DFT results

compound  symmetry  system  functional  result  measured
cubic Zn₆BiIO₁₂  Pa-3  -  r2SCAN+rVV10  density 6.70 g cm⁻³; energy relative to competing phases 17 meV atom⁻¹; cohesive energy E_c 3.66 eV/atom  -
trigonal Ba₂₁OSe₆S₈F₁₂  P-31m  -  HSE06 hybrid DFT  calculated band gap 3.04 eV  -
As2Te2Se  R-3m  (0001) surface  band alignment in G0W0 (on r2SCAN's bands)  ionization energy (G0W0) 5.24 eV; EA (G0W0) 4.57 eV; hole barrier height Φ_h from InP (G0W0, most stable facet) -0.74 eV; G0W0 limiting barrier height from InP -0.74 eV; G0W0 conduction band offset relative to InP for the most stable surface -0.04 eV  -
Ca3WO6  R3  -  HSE06 hybrid DFT  static dielectric constant 15.5  Ca3WO6 (P21/c): static permittivity = 15.3 (polycrystal, microwave dielectric measurement)
rhombohedral Sc₂TeS₂  R-3m  elements: metals  r2SCAN meta-GGA  energy cost of the most favourable interchange of two atoms of different species 6.64 eV  -
orthorhombic Ba₂Ge₂BN  Imm2  -  r2SCAN meta-GGA  net magnetic moment μ 0.00 μ_B/atom  -
rhombohedral TaSnBaLiO₆  R3  (11-20) facet  r2SCAN meta-GGA  surface energy γ 1.19 J m⁻²  -
trigonal CuRuCo  P3m1  (0001) facet  r2SCAN meta-GGA  r2SCAN molecular adsorption energy of H₂O -0.31 eV  -
Tl3InZr2O10  P21/m  -  r2SCAN meta-GGA  shear modulus G 40 GPa; modulus of elasticity 111 GPa  -
triclinic Al₂Zn₃IrNi₆  P1  -  r2SCAN meta-GGA  density 9.33 g cm⁻³; energy relative to competing phases 62 meV atom⁻¹; cohesive energy E_c 4.27 eV/atom; density of states at the Fermi energy 0.42 per eV per atom  -
monoclinic Ta₄Cu₂O₁₁  C2/c  -  HSE06 hybrid DFT  calculated band gap 2.52 eV  -
tetragonal GaSc₂Te  I4₁/amd  -  r2SCAN meta-GGA  ΔE_f -1.02 eV/atom  -